First-principles data

Q: What does HSE06 give for MnCd2Bi3S6 (C2/m) (in the MnCo2Bi3S6 lattice)?
A: The electronic density of states near the Fermi level (within about 0.4 eV) is 0.207 states/eV per atom, the spin polarisation near the Fermi level is 10.11 % and the highest spin moment of any atom is 3.242 μB.

Task: estimate the PET-OMat-S (machine-learned potential) result for CsHgN3O6 (R3) (-4.5% (0001) biaxial strain).
Answer: E(ε) − E(0) 7.769 meV/atom and average in-plane stress (tensile positive) -1.734 GPa

Q: What does PBEsol give for SiGe4 (R-3m) (at 4.5 GPa)?
A: The volume per atom is 21.0 Å3/atom.

Q: What does AK13 give for Cd2Hg3ZnS6 (Cm) (under 4 GPa)?
A: The calculated direct band gap is 1.600 eV.

Q: What does PBEsol give for Pb4Zn2Se3Te3 (C2/m) (under 4.5 GPa)?
A: The volume per atom is 25.2 Å3/atom.

Task: estimate the r2SCAN result for anti-La2O3-type trimagnesium dinitride (-1.5% (11-20) biaxial strain).
Answer: m_e* 0.21 mₑ

Q: What does HSE06 give for La3Fe2Ge2 (Immm)?
A: The volume per atom is 23.2 Å3/atom.

Q: What does optB88-vdW give for SnSb (R3m)?
A: The volume per atom is 35.5 Å3/atom.
Experiment gives SnSb (Fm-3m) a volume of 28.79 Å³/atom (diffraction).